DFT results

1. MgNbN2 [I4_1/amd, no. 141]: r2SCAN volume per atom 10.2 A^3/atom
2. Sc4Ni2CuGa [R-3m, no. 166]: r2SCAN volume per atom 16.7 A^3/atom
3. La4Al2O9 [P2_1/c, no. 14]: r2SCAN volume per atom 15.7 A^3/atom
4. SrMg6Si2 [P4/mmm, no. 123]: r2SCAN volume per atom 22.6 A^3/atom
5. SrGaF5 [P2_12_12_1, no. 19]: r2SCAN volume per atom 13.1 A^3/atom
6. Ba4SrIn6 [P-6m2, no. 187]: r2SCAN volume per atom 36.1 A^3/atom
7. Rb2NaGeBr5 [Cmc2_1, no. 36]: r2SCAN+rVV10 volume per atom 33.0 A^3/atom
8. Zr4Ga2S [C2/m, no. 12]: r2SCAN volume per atom 19.5 A^3/atom
9. Tl2ZrSi3O9 [P6_3/m, no. 176]: r2SCAN volume per atom 14.6 A^3/atom
10. Rh4AlSi3 [R3, no. 146]: r2SCAN volume per atom 13.1 A^3/atom
11. Ca3Fe4Ge4 [I-43m, no. 217]: r2SCAN volume per atom 19.0 A^3/atom
12. BaSrFe4O8 [Cmc2_1, no. 36]: r2SCAN+U volume per atom 14.8 A^3/atom; vs experimental value: BaSrFe4O8 (P-31m): volume 14.88 Å³/atom (diffraction)
13. KCaScCl6 [P-31c, no. 163]: r2SCAN+rVV10 volume per atom 28.9 A^3/atom
14. Zr2TiZn3 [P4/mmm, no. 123]: r2SCAN volume per atom 17.3 A^3/atom
15. Y2Au5Al8Si2 [Cmmm, no. 65]: r2SCAN volume per atom 18.7 A^3/atom
16. Pd13As2 [P-1, no. 2]: r2SCAN volume per atom 15.2 A^3/atom
17. Hg(ClO4)2·6H2O [P-3m1, no. 164]: r2SCAN+rVV10 volume per atom 9.6 A^3/atom
18. BiCuIn4Se8 [R3m]: r2SCAN+rVV10 volume per atom 26.1 A^3/atom
19. Tl2Y2Te3Se [P3m1]: r2SCAN+rVV10 volume per atom 32.7 A^3/atom
20. SrNiIrSi2 [I-4m2, no. 119]: r2SCAN volume per atom 17.4 A^3/atom
21. Sr2YbPaO6 [R-3m, no. 166]: r2SCAN volume per atom 16.3 A^3/atom
22. La2Pd3PtGa2 [P3m1, no. 156]: r2SCAN volume per atom 20.6 A^3/atom
23. NaSrYH6 [P3]: r2SCAN volume per atom 12.5 A^3/atom
24. RbHo(SeO4)2 [P-3, no. 147]: r2SCAN volume per atom 17.7 A^3/atom
25. Zr2CoZn [Amm2]: r2SCAN volume per atom 17.7 A^3/atom
26. NiCr5S8 [P-1]: r2SCAN volume per atom 16.7 A^3/atom
27. K2Cd2PoO6 [C2/m]: r2SCAN volume per atom 16.4 A^3/atom
28. Ta8Nb [I4/mmm]: r2SCAN volume per atom 18.0 A^3/atom
29. Sr3Pd2Au3 [Cmcm]: r2SCAN volume per atom 25.9 A^3/atom
30. C15H19AuClN3O [P-1, no. 2]: r2SCAN+rVV10 volume per atom 9.2 A^3/atom
31. MoFePt4 [C2/m, no. 12]: r2SCAN volume per atom 14.8 A^3/atom
32. C12H8O4 [C2/c, no. 15]: r2SCAN+rVV10 volume per atom 9.1 A^3/atom; vs experimental value: volume 9.71 Å³/atom (diffraction)